DFT results

SrO (P-6m2) | DFT-HSE06 | calculated band gap: 4.3 eV; vs experiment: SrO (Fm-3m): band gap 5.8 eV
Cs2S (P-3m1, no. 164) | r2SCAN+rVV10 | mean atomic volume: 44 Å³/atom; vs experiment: Cs2S (Pnma): volume 39.93 Å³/atom (diffraction)
La5AcIn2 (I4/mmm, no. 139) | isotropic Eliashberg theory in PBEsol | superconducting Tc within the isotropic approximation to Eliashberg theory: 9.4 K
YPd2Sb (Fm-3m) | DFT-r2SCAN | mean atomic volume: 19 Å³/atom